LDA gives Pb2AsI (space group Amm2) (remark: without LO-TO splitting) a highest-frequency Γ mode without LO–TO splitting of 189 1/cm.

HSEsol gives a 2D sheet of Sb2Te3 (antimony tritelluride) (biaxially strained in plane by +1.5%) a computed minimum direct energy gap of 1.113 eV.

HSE06 gives a sheet of InS an ionization energy of 6.95 eV.

vdW-DF-cx predicts that TiSiCSn (space group Pmm2) has an E_form of 0.45 eV atom⁻¹.

PBEsol gives scheelite-type sodium technetate(VII) an atomic volume of 13.7 Å³/atom.

LDA predicts that CuSr2O4 (space group I4/mmm) (ε_[001] = -3%, uniaxial) has an average strain perpendicular to the loading direction of 0.824 %.

PBE predicts that Co (cobalt metal) (space group Im-3m) has an atomic volume of 11.2 Å³/atom. When Co (Fm-3m) is measured, the volume is 11.13 Å³/atom (diffraction).

PBEsol0 predicts that wurtzite AlAs (space group P63mc) has a computed minimum direct energy gap of 3.154 eV. Experimentally, AlAs (F-43m) has a smallest direct gap of 2.9 eV (300 K).

LDA predicts that Pd5InAs (space group P4/mmm) (-3% biaxial strain in the (001) plane) has a density of states within about 0.2 eV of the Fermi energy of 0.160 states/eV per atom.

PBE gives Na2PbO2 (sodium plumbite) (space group C2/c) an E_form of -1.17 eV atom⁻¹.

PBEsol predicts that PbB2GeO6 (space group R-3) (lattice parameters set to PbB2SnO6 values) has an average nearest-neighbor distance ⟨dNN⟩ of 1.582 angstrom and a ⟨dNN⟩ (Ge site, 6-fold coordination) of 1.944 angstrom.

PBEsol gives HfZr4O10 (space group Immm) (at a pressure of 12 GPa) an electron band mass of 0.74 m₀.